Ca2SnO4 (Pbca); HSE06; volume: 13.5 Å³/atom; vs experimental value: Ca2SnO4 (Pbam): volume = 13.02 Å³/atom (diffraction)